First-principles data

formula	space group	case	method	remark	result	expt.
V2MoTe6	C2/m, No. 12	ε_[100] = -0.75%, uniaxial	rVV10	doubtful	N(E) within ~0.2 eV of E_F 0.452 states/eV per atom	-
ordered Mg0.625Cd0.375	Cmmm, No. 65	-	BEEF-vdW	-	N(E) within ~0.2 eV of E_F 0.373 states/eV per atom	-
TaMoC2	P-6m2, No. 187	+6.75% [0001]/[11-20] shear strain	LAK	-	N(E) within ~0.2 eV of E_F 0.478 states/eV per atom; average Fermi velocity 3.847 10⁵ m/s	-
IrRu	P-3m1, No. 164	-	r²SCAN	-	N(E) within ~0.2 eV of E_F 0.941 states/eV per atom; G_Hill 167.3 GPa; E_Hill 434.3 GPa; elastic constant C11 635.8 GPa; elastic constant C12 214.6 GPa; elastic constant C13 212.0 GPa	-
TaRuCoNi	Pmmm, No. 47	-	PBEsol	-	N(E) within ~0.2 eV of E_F 0.893 states/eV per atom; average Fermi velocity 2.947 10⁵ m/s; spin polarization near E_F 0.32 %; G_Hill 129.4 GPa; E_Hill 334.1 GPa; maximum local spin moment 0.640 μB	-
ScTiCoZn	P4mm, No. 99	-	PBEsol	-	N(E) within ~0.2 eV of E_F 0.923 states/eV per atom; average Fermi velocity 2.472 10⁵ m/s; spin polarization near E_F -4.95 %; maximum local spin moment 0.245 μB	-
MnP-type molybdenum monoarsenide	-	(001) biaxial strain, ε = -1%	MS1	-	N(E) within ~0.2 eV of E_F 0.505 states/eV per atom	-
TiFe4Zn	F-43m	+0.8% biaxial strain in the (110) plane	r²SCAN	doubtful	N(E) within ~0.2 eV of E_F 0.698 states/eV per atom; spin polarization near E_F -34.43 %; maximum local spin moment 2.120 μB	-
V3Zn	Pm-3m, No. 221	-	WC	-	N(E) within ~0.2 eV of E_F 1.479 states/eV per atom; average Fermi velocity 2.417 10⁵ m/s; spin polarization near E_F -4.78 %; maximum local spin moment 0.219 μB	-
Au6InSn2	C2/m, No. 12	+2.25% [100]/[010] shear strain	BEEF-vdW	-	N(E) within ~0.2 eV of E_F 0.351 states/eV per atom	-
ordered Hf0.5Zr0.5IrCoCd	P-4m2, No. 115	-	HSE06	-	N(E) within ~0.2 eV of E_F 0.121 states/eV per atom	-
ZrVSb	I4/mmm, No. 139	-	HISS+SOC	-	N(E) within ~0.2 eV of E_F 0.175 states/eV per atom	-
L12 Fe3Ge	-	uud state	SCAN+rVV10	-	N(E) within ~0.2 eV of E_F 0.642 states/eV per atom; average Fermi velocity 3.040 10⁵ m/s; spin polarization near E_F -11.37 %; maximum local spin moment 2.729 μB	Fe3Ge (Pm-3m): ordered moment = 2.2 μB (for Fe, magnetization and Mossbauer spectroscopy)
SnReSSe3	Pm, No. 6	-	MS-PBEl	-	N(E) within ~0.2 eV of E_F 0.513 states/eV per atom; spin polarization near E_F 38.93 %; maximum local spin moment 1.023 μB	-
HfCo2Ni2Ga3	P-4m2, No. 115	-	r²SCAN	-	N(E) within ~0.2 eV of E_F 0.756 states/eV per atom	-
ZrNi2Sb	Fm-3m, No. 225	-	PBEsol	-	N(E) within ~0.2 eV of E_F 0.371 states/eV per atom; average Fermi velocity 5.992 10⁵ m/s	-
In4NP2As	Pmm2, No. 25	-	PBEsol	-	N(E) within ~0.2 eV of E_F 0.034 states/eV per atom	-
ordered Ta0.5Nb0.5N	P-3m1, No. 164	(11-20) biaxial strain, ε = -0.75%	optB88-vdW	-	N(E) within ~0.2 eV of E_F 0.286 states/eV per atom; average Fermi velocity 4.138 10⁵ m/s; E_strain 2.178 meV per atom; mean in-plane normal stress in the tension-positive convention -4.362 GPa	-
CuFe2Se4	C2/m, No. 12	-	LDA	doubtful: the result may owe much to the strain of another method's geometry	N(E) within ~0.2 eV of E_F 1.038 states/eV per atom; spin polarization near E_F -39.34 %; maximum local spin moment 1.627 μB	-
FeCo3Au3	Cm	-1.5% uniaxial strain along [100]	r²SCAN	-	N(E) within ~0.2 eV of E_F 0.536 states/eV per atom; spin polarization near E_F -51.94 %; maximum local spin moment 3.149 μB; E_strain 0.559 meV per atom; uniaxial normal stress (compression negative) -0.950 GPa	-
WMo2ReS8	-	atomically thin sheet, ε = +2% along the shortest lattice translation, zero transverse strain	PBEsol	-	N(E) within ~0.2 eV of E_F 0.479 states/eV per atom; E_strain 0.903 meV per atom; uniaxial stress as force per unit width (positive for tension) 0.909 N/m	-
Rb2N2F	C2/m, No. 12	cell parameters taken from K2N2F	PBEsol	-	N(E) within ~0.2 eV of E_F 0.400 states/eV per atom	-
VCrGaC	P-3m1	-	r²SCAN	-	N(E) within ~0.2 eV of E_F 0.526 states/eV per atom; G_Hill 134.3 GPa; E_Hill 328.9 GPa; elastic constant C11 359.9 GPa; elastic constant C12 92.70 GPa; elastic constant C13 135.9 GPa	-
Mg4IrPtAl2	P-6m2, No. 187	-	PBEsol	-	N(E) within ~0.2 eV of E_F 0.441 states/eV per atom	-